Calculated properties

When WMoS4 (P-6m2) is calculated with r²SCAN, the calculated band gap is 0.90 eV. Measurements on WMoS4 (alloy, P63/mmc) find a band gap of 1.4 eV (photoluminescence at ambient conditions).
When ScInAlN3 (#8) (Cm order with 57% unlike pairs) is calculated with PBEsol, the calculated band gap is 1.70 eV.